Calculated properties

Q: What does GW (G0W0@HSE06) give for ordered Sc<sub>0.75</sub>In<sub>0.25</sub>N in Pm-3m (at 3 GPa)?
A: The theoretical band gap is 1.22 eV.

Task: estimate the HISS result for ordered Sc<sub>0.5</sub>Ga<sub>0.5</sub>N in Pmm2.
Answer: theoretical band gap 3.13 eV

Task: estimate the hybrid DFT (HSE06) result for Ag2SiSeTe2 in Cmc21.
Answer: theoretical band gap 1.09 eV

As measured, unstrained GaAs (F-43m) has a band gap of 1.43 eV (bulk).
Task: estimate the N12-SX result for zinc-blende GaAs in F-43m (+2.4% uniaxial strain along [111]).
Answer: theoretical band gap 1.20 eV

Q: What does SCAN0 give for Al6P3As2Sb in P3m1?
A: The theoretical band gap is 1.86 eV.

Q: What does hybrid DFT (HSE06) give for Ti6O in P-31m (+1% uniaxial strain along [11-20])?
A: The theoretical band gap is 0.00 eV.

Q: What does hybrid DFT (HSE06) give for LaRuCuB2 in I-4m2?
A: The theoretical band gap is 0.00 eV.

Task: estimate the AM05 result for Mg<sub>2</sub>AgInSe<sub>4</sub> in I-42m.
Answer: theoretical band gap 1.20 eV

Q: What does DFT-PBEsol give for ordered Mg<sub>0.6</sub>Zn<sub>0.2</sub>Cd<sub>0.2</sub> in Imm2 (at 0.5 GPa)?
A: The theoretical band gap is 0.00 eV.

Q: What does PBEsol+D3(BJ) give for InAl<sub>2</sub>P<sub>3</sub> in I-4m2 (at 2 GPa)?
A: The theoretical band gap is 1.39 eV.

Task: estimate the HISS result for Y<sub>2</sub>SbTe in C2/m.
Answer: theoretical band gap 0.00 eV

Q: What does DD-PBE0 give for ZnSiN2 in P3m1?
A: The theoretical band gap is 2.12 eV.

Task: estimate the r²SCAN+D3(BJ) result for MoSi2-type Ti<sub>2</sub>Pd.
Answer: theoretical band gap 0.00 eV

Task: estimate the PBEsol+DMFT result for TiSnSe<sub>4</sub> in P-3m1.
Answer: theoretical band gap 0.00 eV

Q: What does hybrid DFT (HSE06) give for LiCdPTe<sub>4</sub> in I-4?
A: The theoretical band gap is 1.37 eV.

Measurements on unstrained SnO2 (tetragonal, P42/mnm) find a band gap of 3.6 eV.
Q: What does DSH give for SnO<sub>2</sub> (stannic oxide) in I4/m (keeping the PbO<sub>2</sub> lattice)?
A: The theoretical band gap is 3.94 eV.

Task: estimate the hybrid DFT (HSE06) result for Ag<sub>5</sub>Cu<sub>3</sub> in P4/mmm (+1.5% [110] uniaxial strain).
Answer: theoretical band gap 0.00 eV

As measured, Mg0.5Zn0.5O (alloy, P63mc) has a band gap of 4.5 eV (film).
Q: What does hybrid DFT (HSE06) give for ordered Mg<sub>0.5</sub>Zn<sub>0.5</sub>O in P4/mmm (at 5 GPa)?
A: The theoretical band gap is 3.50 eV.

Q: What does optB88-vdW give for BaAg<sub>2</sub>Si<sub>2</sub> in I4/mmm (+2% biaxial strain in (110), no Poisson relaxation)?
A: The theoretical band gap is 0.00 eV.

Q: What does hybrid DFT (HSE06) give for PbCO<sub>2</sub>Cl in C2/m (+1% (010) biaxial strain)?
A: The theoretical band gap is 4.30 eV.

Q: What does optB88-vdW give for NaCaAt<sub>3</sub> in P6<sub>3</sub>/mmc (at 1 GPa)?
A: The theoretical band gap is 1.53 eV.

Q: What does hybrid DFT (HSE06) give for Cd<sub>2</sub>Be<sub>2</sub>S<sub>3</sub>Se in R3m (-1% [1-100] uniaxial strain)?
A: The theoretical band gap is 2.59 eV.

Task: estimate the hybrid DFT (HSE06) result for Co<sub>2</sub>ZnGe<sub>2</sub> in P-3m1.
Answer: theoretical band gap 0.00 eV

Task: estimate the r²SCAN-L result for Zr<sub>4</sub>AgAl<sub>3</sub> in I4/mmm.
Answer: theoretical band gap 0.00 eV

In the lab, BaO (Fm-3m) shows a band gap of 4.2 eV (single crystal).
Q: What does WC give for BaO (barium monoxide) in P6<sub>3</sub>mc?
A: The theoretical band gap is 2.18 eV.

Task: estimate the GW (G0W0@PBE) result for K<sub>2</sub>Sn<sub>2</sub>Se<sub>5</sub>S in P1.
Answer: theoretical band gap 2.11 eV

Q: What does DFT (LDA) give for TaCu<sub>2</sub> in P6/mmm?
A: The theoretical band gap is 0.00 eV.

Q: What does TM give for ordered Sc<sub>0.5</sub>Al<sub>0.5</sub>N in Pmc2<sub>1</sub> (+0.75% [010] uniaxial strain)?
A: The theoretical band gap is 2.05 eV.

Task: estimate the DD-r²SCANH result for Cs<sub>3</sub>LaY<sub>2</sub>S<sub>6</sub> in Cm (keeping the Cs<sub>3</sub>LaSc<sub>2</sub>S<sub>6</sub> lattice).
Answer: theoretical band gap 3.89 eV

Task: estimate the hybrid DFT (HSE06) result for ordered Mg<sub>0.75</sub>Cd<sub>0.25</sub>O in P-6m2 (keeping the Mg<sub>3</sub>ZnO<sub>4</sub> lattice).
Answer: theoretical band gap 3.30 eV

Task: estimate the mBJ result for NaSr<sub>2</sub>AcTeSe<sub>3</sub> in Pm.
Answer: theoretical band gap 2.04 eV

Q: What does SG4 give for LaAuCuGa in R3m (keeping the LaNiCuGa lattice)?
A: The theoretical band gap is 0.00 eV.